DFT results

crystal & space group & system & theory & remark & result & measured \\
\hline
Mn$_{2}$FeAl & F$\bar{4}$3m, no. 216 & - & PET-OMat-S (machine-learned potential) & - & heat of formation -0.19 eV/atom & - \\
Mg7In & P-6m2 & - & HSE06 & doubtful: it includes the strain energy of another functional's geometry & heat of formation -0.04 eV/atom & - \\
InGa3PAs3 & R3m & +3% uniaxial strain along [1-100], other dimensions held & r2SCAN & - & computed energy gap 0.24 eV & - \\
In2AlN3 & P3m1 & at 5 GPa & r2SCAN & - & volume 13.4 Å^3/atom & - \\
LaFClI & R3m, no. 160 & - & PBEsol+D3 & - & CBM effective mass 1.52 m_e & - \\
Sr$_{2}$IrH$_{5}$ & I4mm, no. 107 & - & LDA & doubtful: it includes the strain energy of another functional's geometry & heat of formation -0.74 eV/atom & - \\
ordered MgSe$_{0.125}$S$_{0.125}$Te$_{0.75}$ & Pm, no. 6 & under uniaxial strain of -2% in the [010] direction & HSE06 & - & computed E$_{g}$^dir 3.216 eV; E(ε) − E(0) 1.617 meV/atom; uniaxial stress σ (positive in tension) -0.837 GPa & - \\
YSc$_{2}$AlN$_{4}$ & R$\bar{3}$m, no. 166 & under 9 GPa pressure & revM11 & - & computed energy gap 6.69 eV & - \\
KNa2P & Pmmn & +1.5% biaxial strain in the (001) plane & PBEsol & - & E(ε) − E(0) 1.214 meV/atom; average of the two in-plane principal stresses (tension taken as positive) 0.469 GPa & - \\
CsLi2ScBr6 & R-3 & - & optB88-vdW & - & minimum optical phonon frequency ω$_{min}$ at the Γ point (imaginary modes negative) 37.59 cm-1 & - \\
GaAl$_{2}$In$_{2}$BAs$_{6}$ & Cm, no. 8 & - & LDA & doubtful: it includes the strain energy of another functional's geometry & formation energy referenced to the Cm phases of GaAl$_{4}$BAs$_{6}$ and GaIn$_{4}$BAs$_{6}$ -5.546 meV/atom & - \\
Ir$_{5}$RhSi$_{4}$ & C2/m, no. 12 & under biaxial strain of +1.2% in the (001) plane & optB88-vdW & - & density of electronic states g(E) within roughly 0.2 eV on either side of the Fermi level 0.231 states/eV per atom & - \\
TiVWCo & Imm2, no. 44 & - & PBEsol & - & volume 13.4 Å^3/atom & - \\
tetradymite (Bi$_{2}$Te$_{2}$S) & - & [1$\bar{1}$00]–[0001] shear strain: +1.12% & LDA & without LO-TO splitting & maximum zone-center phonon frequency (no LO-TO splitting) 196 cm-1 & - \\
Ti$_{3}$Co & Immm, no. 71 & - & r2SCAN & - & density 5.691 g/cm3; average nearest-neighbour interatomic distance 2.559 Å; a-axis lattice constant 3.068 Å; cell length b 4.366 Å; cell length c 8.823 Å; mean bond length between the Co site and its 8 nearest neighbours 2.595 Å & - \\
Ta & Im$\bar{3}$m, no. 229 & - & LAK & - & density of electronic states g(E) within roughly 0.2 eV on either side of the Fermi level 1.267 states/eV per atom; average Fermi velocity 5.820 10⁵ m/s; polarization-averaged intraband plasma energy 8.052 eV; orientation-averaged ρλ product 4.846 10⁻¹⁶ Ω m² & plasma energy = 7.2 eV (295 K, Drude fit) \\
K$_{2}$AlF$_{5}$ & P4/mmm, no. 123 & - & HSE06 & - & heat of formation -3.39 eV/atom & - \\
Ta$_{5}$W$_{3}$N$_{8}$ & C2/m, no. 12 & - & optB88-vdW & doubtful: it includes the strain energy of another functional's geometry & formation energy referenced to the P63mc phases of WN and TaN -19.02 meV/atom & - \\
TaIr$_{2}$Ni & P4/mmm, no. 123 & - & PET-OMat-S (machine-learned potential) & without LO-TO splitting & maximum zone-center phonon frequency (no LO-TO splitting) 200 cm-1 & - \\
TiCu$_{2}$Al & Fm$\bar{3}$m, no. 225 & under biaxial strain of +1% in the (110) plane & EAM (force field) & without LO-TO splitting & maximum zone-center phonon frequency (no LO-TO splitting) 243 cm-1 & - \\
CuCdVO$_{4}$ & Cmcm, no. 63 & - & r2SCAN & - & a-axis lattice constant 5.983 Å; cell length b 8.992 Å; cell length c 6.492 Å; density 5.532 g/cm3; average nearest-neighbour interatomic distance 1.828 Å; mean Cd–neighbor distance (6 nearest neighbors) 2.299 Å & a = 5.921, b = 9.065, c = 6.635 Å (diffraction, on the paper's own axes) \\
Cu$_{2}$Al$_{3}$ & P$\bar{3}$m1, no. 164 & [11$\bar{2}$0]–[0001] shear strain: +3.6% & LDA & without LO-TO splitting & maximum zone-center phonon frequency (no LO-TO splitting) 360 cm-1 & - \\
ordered AlP$_{0.4}$As$_{0.4}$Sb$_{0.2}$ & R3m, no. 160 & under 1.5 GPa pressure & MACE-MPA-0 (machine-learned potential) & - & minimum optical phonon frequency ω$_{min}$ at the Γ point (imaginary modes negative) 47.03 cm-1 & - \\
Ba2AlTaO6 & Fm-3m & - & DD-r²SCANH & - & computed energy gap 6.10 eV & - \\